Simulation summary

When B1 BaTe is calculated with r2SCAN+D3(BJ), the calculated lowest direct band-gap energy E_dir is 2.305 eV.

We ran PET-OMAD-S+D3(BJ) (machine-learned potential) on ordered Sb2Se1.5Te1.5 in P2/m, #10 and found that its atomic volume is 27.2 Å^3/atom.

In the lab, Pd (Fm-3m) shows a volume of 14.71 Å³/atom (diffraction). We ran EAM (force field) on dhcp Pd in P63/mmc and found that its atomic volume is 14.8 Å^3/atom.

When Hf3Nb3Al6C10 in P3m1, #156 (at 10 GPa) is calculated with r2SCAN, the atomic volume is 11.0 Å^3/atom.

We ran PBEsol on AlCu in P4/mmm, #123 (+2% biaxial strain in the (110) plane) and found that its frequency of the lowest Γ-point optical mode (negative values denote imaginary frequencies) is 203.9 cm⁻¹.

When ordered Cd0.5Zn0.5S in R3m, #160 (-3% biaxial strain in the (0001) plane, other dimensions held) is calculated with HSE06@PBE, the calculated E_gap is 2.33 eV.

We ran revPBE+D3(BJ) on LuInGa2O6 in R3 (+1.6% biaxial strain in the (0001) plane, other dimensions held) and found that its calculated E_gap is 2.36 eV.

When AlNbO4 in P-4m2, #115 is calculated with PBE (remark: doubtful), the hole effective mass (harmonic mean over directions) is 1.054 m_e.

When ZrWMo4N6 in P3m1, #156 (-3% uniaxial strain along [1-100]) is calculated with r2SCAN, the unit-cell edge length a is 2.827 Å, the unit cell dimension c is 17.36 Å, the ρ_calc is 10.07 g/cc, the nearest-neighbor distance averaged over all atoms is 2.162 Å, the minimum first-shell coordination distance d_min of N is 2.135 Å and the longest N bond length in the first coordination shell is 2.299 Å.

We ran PET-OMat-S (machine-learned potential) on TaNbMoC3 in Imm2, #44 and found that its atomic volume is 11.1 Å^3/atom.

We ran PBEsol on alpha-Ta2C in P-3m1, #164 (remark: doubtful: the k-mesh, or the interpolation on it, may be too coarse) and found that its electronic density of states near the Fermi level (within about 0.2 eV) is 0.234 states/eV per atom and its avg. Fermi velocity v_F is 4.018 10⁵ m/s.

Experiment gives unstrained CuI (sphalerite, F-43m) a band gap of 2.95 eV (298 K, direct). When CuI-V (+2% uniaxial strain along [110]) is calculated with PBE0, the calculated E_gap is 3.45 eV.